Crystal  Space group  System  Method  Calculated band gap [eV]  experiment
Hf2 S4 Se2 Zr1  P3m1  -  PBE+D3(BJ)  0.43  -
Cd1 S1  P3m1  -  DFT-LDA  0.97  Cd1 S1 (wurtzite, P63mc): band gap 2.45 eV
In4 Sr1  I4/mmm  -  r²SCAN+D3(BJ)  0.00  -
Li1 Na1 Nb2 O6  R3  (0001)-plane biaxial strain: +3.6%  GGA-PBEsol  2.97  -
2H-SnS2  P-3m1  -2.4% biaxial strain in the (0001) plane  HSE06@PBE  2.13  unstrained SnS2 (P-3m1): band gap 2.28 eV (single crystal, XPS and inverse photoemission)
monoclinic HfO2  P21/c  +1% uniaxial strain along [010]  HSE06@PBE  5.82  unstrained HfO2 (monoclinic, P21/c): band gap 6.0 eV (approximate)
Al1 N1 O4  P3_121  -  HSE06@PBE  7.47  -
Nb1 O1 S1  Cmmm  pressurized to 9 GPa  GGA-PBE  0.00  -
GeSi3O8  C2/m  +1% biaxial strain in the (001) plane, other dimensions held  GGA-PBE  3.44  -
Al1 B1 N1 Sb1  R3m  -  PBE+D3(BJ)  0.00  -
Ge2 Pb1 Si1  P-4m2  +3% shear, axes [100] and [001]  GGA-PBEsol  0.00  -
In3GaSe4  P3m1  -2.4% uniaxial strain along [1-100]  r²SCAN+D4  0.90  -